DFT results

compound & space group & case & theory & remark & highest zone-center phonon [cm-1] & observed \\
\hline
NiFeReTi & P4mm & - & MACE-MPA-0 (machine-learned potential) & without LO-TO splitting & 223 & - \\
ZnHfO3 & R3c & - & PBE & without LO-TO splitting & 737 & - \\
cubic sodium selenoantimonate & - & -1% biaxial strain in the (001) plane & PBEsol & without LO-TO splitting & 247 & - \\
Ti2SiGe & P-6m2 & -2.4% biaxial strain in the (0001) plane, other dimensions held & r²SCAN & without LO-TO splitting & 426 & - \\
NiAs-type titanium arsenide & P63/mmc & - & PET-MAD-S 1.6 (machine-learned potential) & without LO-TO splitting & 267 & - \\
Sn5Ge3O8 & P4mm & P4mm order with 50% unlike pairs & rVV10 & without LO-TO splitting & 505 & - \\
GaIn2AsSb2 & P3m1 & at 3 GPa & LDA & without LO-TO splitting & 232 & - \\
InLiTl2Cl6 & P-3m1 & - & MACE-MPA-0 (machine-learned potential) & without LO-TO splitting & 294 & - \\
GaSe (gallium selenide) & C2/m & - & r²SCAN+D3(BJ) & without LO-TO splitting & 309 & GaSe (hexagonal layered, epsilon or beta polytype, P-6m2): highest zone-centre phonon = 308.5 cm⁻¹ (single crystal, Raman scattering) \\
SrClI & F-43m & - & MACE-MPA-0 (machine-learned potential) & without LO-TO splitting & 112 & - \\
PtSnTe4 & P3m1 & - & PBE+D3(BJ) & without LO-TO splitting & 174 & - \\
H2FeO2 & - & two-dimensional crystal, -1% biaxial strain in its plane & PBEsol & without LO-TO splitting & 3655 & - \\